Task: estimate the r2SCAN result for CaMgAsBr in No. 25.
Answer: harmonic mean of the directional hole effective masses 1.797 m_0

Q: What does PBE give for Ba$_{2}$ZrSnO$_{6}$ in No. 123 (remark: without LO-TO splitting)?
A: The highest Γ-point phonon frequency is 672 cm⁻¹.

Task: estimate the PBEsol result for Zn$_{2}$SnSiO$_{6}$ in No. 146 (+1% equibiaxial strain in (11$\bar{2}$0)).
Answer: effective mass of electrons 0.24 m_0

Task: estimate the PBE result for Ba$_{3}$B$_{2}$As$_{4}$ in No. 19 (-2% equibiaxial strain in (010)).
Answer: effective mass of electrons 0.49 m_0

Q: What does r2SCAN give for HfSn$_{3}$O$_{8}$ in No. 111 (external pressure of 2 GPa)?
A: The harmonic mean of the directional hole effective masses is 1.297 m_0.

Q: What does PBEsol give for ScLuTa$_{2}$O$_{8}$ in No. 3 (remark: doubtful: it includes the strain energy of another functional's geometry)?
A: The ΔH$_{f}$ is -3.3 eV per atom.

Q: What does r2SCAN give for trisilicon tetranitride in No. 159 (cell parameters taken from Ge$_{3}$N$_{4}$)?
A: The effective mass of electrons is 0.33 m_0.
Experiment gives Si3N4 (amorphous) an electron mass of 0.5 m_e (film, approximate value).

Q: What does PBEsol give for NaAlSi in No. 129 (+2.25% equibiaxial strain in (001))?
A: The unit cell dimension a is 4.194 Å, the unit cell dimension c is 7.198 Å, the ρ is 2.047 g/cm³, the mean nearest-neighbour distance is 2.748 Å, the shortest center-to-vertex distance in the Na coordination polyhedron is 3.089 Å and the d$_{max}$ from Na to its first coordination shell is 3.564 Å.
As measured, unstrained NaAlSi (anti-PbFCl type, tetragonal, P4/nmm) has a = 4.122, c = 7.363 Å (XRD).

Q: What does HSE06@PBE give for BaSrZr$_{2}$O$_{6}$ in No. 38?
A: The theoretical E$_{gap}$ is 5.1 eV.

Q: What does PBEsol give for Al$_{7}$Ga$_{2}$P$_{3}$As$_{6}$ in No. 8 (-1.5% strain applied along the [100] axis)?
A: The unit cell dimension a is 6.760 Å, the cell length b is 11.95 Å, the unit cell dimension c is 9.734 Å, the ρ is 3.677 g/cm³, the mean nearest-neighbour distance is 2.400 Å and the shortest center-to-vertex distance in the As coordination polyhedron is 2.425 Å.

Task: estimate the PBEsol result for Sr$_{2}$FeTaO$_{6}$ in No. 123 ([100]–[001] shear strain: +4.5%).
Answer: DOS near E$_{F}$ (about ±0.2 eV) 0.267 states/eV per atom, spin polarisation in the vicinity of the Fermi level -42.78 %, largest on-site spin moment 3.035 Bohr magnetons, strain energy per atom 6.521 meV/atom and shear component of the stress tensor 3.777 GPa

Q: What does GW (G₀W₀@PBE) give for magnesium silicon nitride in No. 156?
A: The theoretical E$_{gap}$ is 3.3 eV.
Experimentally, MgSiN2 (Pna21) has a band gap of 5.6 eV (X-ray emission and absorption).